orthorhombic iron nickel boride (FeNi2B) (Pnma, #62) by r2SCAN -> net magnetic moment μ 0.82 μB per atom
alpha-LiBO2 by HSE06 -> calculated energy gap 7.46 eV [experimental value: optical gap 7.56 eV (vacuum-UV transmission cutoff)]
monoclinic LiHC2O2 (P21/c, #14) by diffusion Monte Carlo on cohesion (with LDA's fixed nodes) -> DMC cohesive energy 5.25 eV atom⁻¹
monoclinic CaV2P2O8 (C2/c, #15) by the RPA on the spins' coupling (on r²SCAN+U's orbitals) -> E_AFM − EFM (RPA) -25 meV per magnetic atom